Computed values

With PBEsol+D3, we obtain for a neutral vacant Ag site (VAg) in AgCl6Cs2Lu (Fm-3m) (40-atom cell) a total spin moment m_s of the cell of 0.972 μ_B and a largest atomic spin magnetic moment of 0.116 μ_B. With DFT (r2SCAN), we obtain for substitutional Pt on the Au site (PtAu) (site 1 of 2) in AuCuSn2 (P-1) (1 in 6) an electronic density of states near the Fermi level (within about 0.4 eV) of 0.324 states/eV per atom. Calculations on AlGaSe3 (R3c) with DFT (LDA) (remark: doubtful: the gap is so narrow that the bands may be crossed or inverted) yield a calculated lowest direct bandgap of 0.260 eV. Calculations on a neutral vacant Pb site (VPb) (next to 3 S and 3 Se) in Pb5S2Se3 (C2/m) (30-atom cell, from the pure elements) with DFT (r2SCAN) yield an E_f of 2.5 eV. With PBEsol+DMFT, we obtain for substitutional Ga on the Pt site (GaPt) in CuAu-type NiPt (1 in 16) a largest local d moment surviving at long times in the paramagnet of 0.297 μ_B and a largest instantaneous d-shell magnetic moment of 1.062 μ_B. With r²SCAN+SOC, we obtain for the (10-10) surface of Al2Rh (P-62m) (18.4 Å film) an electronic density of states near the Fermi level (within about 0.2 eV) of 0.349 states/eV per atom. Calculations on substitutional Pb on the Ca site (PbCa) in cubic CaO3Si perovskite (12.5% Pb) with hybrid DFT (HSE06) yield a calculated maximum bandgap in the neighbourhood of the Fermi energy of 5.536 eV and a calculated electronic gap between occupied and empty levels of 5.536 eV. With PET-MAD-S 1.6 (machine-learned potential), we obtain for AsN7Pd4 (R3) an aggregate shear-wave velocity V_S of 1.634 km s⁻¹ and a Debye temperature Θ_D from the average sound velocity of 240.3 K. With DFT (LDA), we obtain for Ge substituting for Sb in Na4Ag2PSb (Amm2) (1 in 4) (remark: doubtful: the moment doesn't fit the electron count, so bands are partly filled on this k-mesh) a total spin moment m_s of the cell of 0.815 μ_B and a largest atomic spin magnetic moment of 0.403 μ_B. Calculations on neutral Sb on the As site (SbAs) (next to 1 Ga and 3 In) in As2GaIn6Sb5 (Cm) (42-atom cell, from the pure elements) with DFT (LDA) (remark: doubtful: it includes the strain energy of another functional's geometry) yield an E_f of 0.1 eV. With hybrid DFT (HSE06), we obtain for a slab model of the (0001) surface of Co3Ge2Zn2 (about 13 Å thick (on the ordered crystal's own axes), with Hg for the outermost Zn) (remark: doubtful) a vacuum work function of 4.2 eV. Calculations on a neutral Sb vacancy (site 2 of 2) in Ga6P3AsSb2 (P3m1) (36-atom cell) with DFT (r2SCAN) yield an average outward relaxation of the first-neighbor shell around the defect of -0.379 Å and a maximum host-atom displacement of 0.618 Å. Calculations on Co3IrNi (Cm) with DFT (r2SCAN) yield a volume of 12 Å³/atom. With DFT (LDA), we obtain for substitutional Te on the Ta site (TeTa) (site 2 of 2) in 6R-Se2Ta (1 in 8) an electronic density of states near the Fermi level (within about 0.4 eV) of 0.484 states/eV per atom. When MgO4W (P2/c) is measured, the band gap is 4.95 eV (77 K, excitation threshold of thermally stimulated luminescence). With GW (G0W0 from r²SCAN), we obtain for wolframite-type MgO4W a calculated maximum bandgap in the neighbourhood of the Fermi energy of 5.490 eV and a calculated electronic gap between occupied and empty levels of 5.490 eV. With TASK, we obtain for the neutral Xe interstitial (Xe_{i}) in BaF6MnZn (P312) (27-atom cell) a total spin moment m_s of the cell of 15 μ_B and a largest atomic spin magnetic moment of 4.679 μ_B. With DFT (r2SCAN), we obtain for In substituting for Zn (next to 4 Te) in Zn5STe4 (Cm) (1 in 25) a lattice parameter along the a axis of 7.325 Å, a unit-cell edge length b of 21.30 Å, a lattice constant c of 4.251 Å, a doped-site bond distance d_avg, averaged over the 4 nearest neighbours of 2.847 Å and a per-atom volume change ΔV/V_0 of 1.623 %. With DFT-PBEsol, we obtain for Al4CuNi3 (Pmmm) an electronic density of states near the Fermi level (within about 0.4 eV) of 0.338 states/eV per atom. With r²SCAN+D3(BJ), we obtain for I2PdTe (P2_1/m) (remark: doubtful: this method may have relaxed the cell to another structure than the given one) a volume of 31 Å³/atom. Calculations on substitutional Co on the Ni site (CoNi) in GeNi2Pd2Si (P4mm) (1 in 8) with hybrid DFT (HSE06) yield a ΔE_sub of 0.8 eV. Calculations on substitutional Br on the Te site (BrTe) (site 2 of 4) in Cd4STe4Zn (Cm) (1 in 12) with DFT (r2SCAN) (remark: doubtful) yield a ΔE_sub of 0.5 eV. With PBEsol+DMFT, we obtain for the (010) surface of Mn2O8WZr (Cmmm) (3.5 Å film) (remark: not the ground state) a largest local d moment surviving at long times in the paramagnet of 3.961 μ_B and a largest instantaneous d-shell magnetic moment of 4.035 μ_B. Calculations on CrIr6Mn (P-6m2) with DFT (r2SCAN) yield a compression modulus of 285 GPa. Calculations on the (110) surface of S2SeZn3 (Cmc2_1) (3.8 Å film) with DFT (r2SCAN) yield an EA of 2.9 eV.